Simulation summary

Compound  Space group  System  Functional  Remark  Result  measured
SnBa$_4$Sb  I4$_1$/amd  -  r2SCAN+rVV10  -  volume per atom 47.3 Å³/atom  -
AlZnON  P3m1  -  evGW0 from r2SCAN  -  E$_g$^dir (evGW₀) 4.78 eV  -
BeCdSe$_2$  Pna2$_1$  -  r2SCAN  -  max. principal κ$_L$ (300 K, BTE, r2SCAN) 7.13 W m⁻¹ K⁻¹  -
SrZn2N2  P-3m1  -  r2SCAN  -  mass density 6.10 g cm⁻³; E$_{hull}$ (compound itself excluded from the hull) -5 meV atom⁻¹; E$_{coh}$ 3.29 eV per atom  -
wurtzite gallium arsenide  -  -  r2SCAN  -  highest AO figure of merit for longitudinal acoustic waves 54.57 10⁻¹⁵ s³/kg; maximum Brillouin figure of merit n⁷p²/(ρv) 1292 10⁻⁹ m² s/kg; dn_avg/dP -26.24 10⁻³ per GPa; largest stress-optical coefficient 16.93 per TPa  -
NaAsTe$_2$  R-3m  -  HSE06  -  calculated electronic band gap 1.24 eV  -
Ni$_7$Co  Fm-3m  -  r2SCAN  -  modulus of rigidity (G) 109 GPa; Young's modulus E 280 GPa  -
Bi2Te2O5(TeO3)2  P21/c  -  HSE06  -  volume per atom 16.0 Å³/atom  volume = 15.40 Å³/atom (diffraction)
TaLaNaKO$_5$  P4/nmm  -  r2SCAN  -  formation energy -3.00 eV per atom  -
chalcopyrite zinc silicon arsenide  -  temperature: 300  Boltzmann equation in the hybrid HSE06  -  mean phonon thermal conductivity at 300 K from Boltzmann transport with the HSE06 hybrid functional 21.06 W m⁻¹ K⁻¹; min. principal κ$_L$ (300 K, BTE, HSE06) 20.70 W m⁻¹ K⁻¹; lattice thermal conductivity anisotropy ratio κ$_{max}$/κ$_{min}$ at 300 K (BTE, HSE06) 1.03; mean ratio of phonon linewidth to phonon frequency at 300 K from the Boltzmann equation with HSE06 force constants 0.48 %; fractional contribution of the wave-like channel to κ$_{ph}$ at T = 300 K (BTE, HSE06 force constants) 0.76 %  thermal conductivity = 14 W/(m K) (298 K)
ThBaN$_2$  P6$_3$/mmc  -  PBEsol  -  modulus of rigidity (G) 49 GPa; Young's modulus E 129 GPa  -
Ba3Cu4As4  C2/m  (30-1) surface  r2SCAN  -  surface energy 0.64 J/m²  -
Ta5V  Cmmm  -  r2SCAN  -  mass density 15.13 g cm⁻³; E$_{hull}$ (compound itself excluded from the hull) 56 meV atom⁻¹; E$_{coh}$ 7.39 eV per atom; DOS at the Fermi level 1.05 per eV per atom  -
BaTiP$_2$O$_8$  C2/m  -  an optimally tuned hybrid (PBE-based, with a spin-orbit correction)  -  calculated difference between the minimum direct gap and the fundamental gap with the optimally tuned hybrid functional 0.04 eV  -
CoCaC  P4$_2$/mmc  -  r2SCAN  -  largest site-resolved magnetic moment 1.66 μ_B; saturation magnetic polarisation J$_s$ 0.00 T; spin polarization ratio at the Fermi energy (absolute value) 0.00 %; min(E$_{non}$-FM) − E$_{FM}$ -131 meV per magnetic atom  -
FeSrN$_2$  P-1  -  HSE06  without scattering by spins  BTE-calculated a-axis lattice thermal conductivity κ$_L$ at T = 300 K at the HSE06 level 2.47 W m⁻¹ K⁻¹; b-axis lattice thermal conductivity at 300 K (HSE06, phonon BTE) 2.76 W m⁻¹ K⁻¹; HSE06 κ$_{ph}$(300 K) along the crystallographic c axis from the Peierls–Boltzmann equation 3.12 W m⁻¹ K⁻¹; mean lattice contribution to the thermal conductivity at 300 K with all elements monoisotopic (Boltzmann equation, HSE06) 2.73 W m⁻¹ K⁻¹; largest eigenvalue of the κ$_l$ tensor at 300 K (HSE06 + BTE) 3.19 W m⁻¹ K⁻¹  -